- octasulfur monoxide (Cmc2_1): revPBE+D3 average volume per atom 22.7 Å^3/atom; vs measured: S8O (Pca21): volume 23.66 Å³/atom (diffraction)